Simulation summary

Compound & Symmetry & experimental value & Theory & Calculated bandgap energy [eV] \\
\hline
Ba$_2$ScTaO$_6$ & Pmm2 & Ba2ScTaO6 (Fm-3m): band gap 4.66 eV (powder, diffuse reflectance) & hybrid DFT (HSE06) & 2.68 \\